First-principles data

compound	symmetry	system	functional	remark	result	observed
Rb2NaFeF6	Fm-3m	(210) surface	r²SCAN+U	-	surface energy σ 0.53 J/m²	-
Sr4CdO5	I4/m	(130) surface	r2SCAN	-	surface energy σ 0.60 J/m²	-
Bi2Pb2Te5	No. 164	(0001) facet	vdW-DF3-opt2	-	surface energy σ 0.18 J/m²	-
BiSr2H	No. 129	-	HSE06	-	calculated Eg (direct) 1.68 eV; bandgap calculated with spin–orbit coupling (SOC) 0.77 eV	-
HgSc4S2	No. 63	-	r²SCAN+rVV10	-	enthalpy of formation -1.44 eV per atom	-
ordered Ba1.875Sr0.125Ti3O8	No. 8	-	r2SCAN	-	enthalpy of formation -3.34 eV per atom	-
La2SbO	No. 129	(110) facet	r2SCAN	-	surface energy σ 0.76 J/m²	-
Hf11N12	No. 2	carbon interstitial	r2SCAN	-	binding energy for single-C insertion -3.93 eV; excess volume of the cell with one added C atom over the pristine cell 6.8 Å^3; ΔM_tot of the cell on adding one C atom 0.00 μ_B	-
Fe5Ti	No. 65	-	r2SCAN	-	lowest formation energy of an AB + BA antisite defect pair 0.25 eV	-
monoclinic ZrO2	-	-	r2SCAN	-	mass density 5.78 g cm⁻³; cohesive energy (E_coh) 7.53 eV per atom	density = 5.7 g/cm³ (monoclinic), cohesive energy = 7.63 eV per atom (monoclinic, atomization enthalpy at 298 K, thermochemical cycle)
Ag5PtLa6	No. 65	-	r2SCAN	-	shear modulus 15 GPa; tensile modulus 43 GPa	-
Cu2RbI3	No. 62	-	r²SCAN+rVV10	-	atomic volume 33.3 Å^3/atom	-
Zr7CrPb8O24	No. 221	-	r²SCANh	-	enthalpy of formation -2.53 eV per atom	-
VS	No. 194	helium interstitial	r2SCAN	-	binding energy for single-He insertion -2.39 eV; excess volume of the cell with one added He atom over the pristine cell 9.2 Å^3; ΔM_tot of the cell on adding one He atom 0.00 μ_B	-
RuAlO4	No. 14	fluorine interstitial	r2SCAN	with one O atom pushed out of its site, with the framework broken	binding energy for single-F insertion -0.80 eV	-
Y5AsSe4	No. 71	-	r²SCAN+rVV10	98% if the elements aren't told apart	proportion of the equilibrium particle surface occupied by the dominant facet type 66 %	-
Al4Ag8Sr	No. 139	-	r2SCAN	-	enthalpy of formation -0.07 eV per atom	-
MgZn3O4	I-42m	-	r²SCAN+rVV10	-	mass density 5.05 g cm⁻³; energy above the lowest-energy combination of other phases 42 meV atom⁻¹; cohesive energy (E_coh) 4.25 eV per atom	-
La2GaGe2	Immm	-	r²SCAN+rVV10	-	calculated band gap 0.00 eV	-
Bi2In2La5	No. 64	-	r2SCAN	-	average formation energy E_f for a vacancy set 1.55 eV	-
Al16Pd7Zr6	No. 225	-	r2SCAN	-	mass density 6.06 g cm⁻³; energy above the lowest-energy combination of other phases -26 meV atom⁻¹; cohesive energy (E_coh) 4.95 eV per atom; total DOS at the Fermi energy 0.26 per eV per atom	-
GaFe2YC	No. 63	-	PBEsol	-	total magnetic moment per atom 0.00 μ_B/atom	-
ordered AgAlTe0.5Se1.5	No. 5	(101) facet	the study of adsorption in HSE06 (starting from r²SCAN+rVV10's structures)	-	S adsorption energy (HSE06) 0.26 eV	-
FeCo10B3	Fm-3m	species: O2	r2SCAN	-	negative of the reaction energy for O2 uptake 7.71 eV per molecule; relative mass taken up as O2 in the first step 10.6 %	-
AlCu2Pd5	No. 55	-	r2SCAN	-	bulk modulus 175 GPa	-
ErRb2Cl5	No. 62	-	r²SCAN+rVV10	-	shear modulus 10 GPa; tensile modulus 27 GPa	-
α-SnSe	-	(100) facet, against: water	HSE06, as a correction to r²SCAN+rVV10	-	IP_HSE06 4.69 eV; HSE06 electron affinity 3.65 eV	ionisation energy = 4.92 eV (orthorhombic (GeS-type, Pnma), (100) face, XPS secondary cut-off), electron affinity = 4.03 eV (orthorhombic (GeS-type, Pnma), (100) face, photoemission plus optical absorption)
CoBa3N3	No. 176	(11-22) facet	r2SCAN	-	workfunction 1.83 eV	-
ordered Sr0.5Ca0.5AlSiN3	No. 1	-	HSE06+D3	-	calculated Eg (direct) 4.66 eV; bandgap calculated with spin–orbit coupling (SOC) 4.66 eV; mass density 3.83 g cm⁻³; energy above the lowest-energy combination of other phases 9 meV atom⁻¹	-
ordered BaHf0.5Ti0.5O3	No. 225	ion: H, by: interstitial, directions: 3	HSE06 (on a learned potential's structures, which DFT didn't relax again where its forces were small, with any size correction from that potential's own relaxations, and in HSE06's lattice)	-	HSE06 hydrogen interstitial migration energy for three-dimensional diffusion 0.63 eV	-
Ti2K6O7	No. 14	-	r2SCAN	-	atomic volume 19.1 Å^3/atom	volume = 19.16 Å³/atom (diffraction)
kesterite-type ZnCu2GeTe4	-	(121) facet	r²SCAN+rVV10	-	surface energy σ 0.56 J/m²	-